Calculated properties

formula; functional; atomic volume [Å3/atom]; experiment
3R-tantalum disulfide; PBE+rVV10L; 20; TaS2 (Fmm2): volume = 35.06 Å³/atom (diffraction)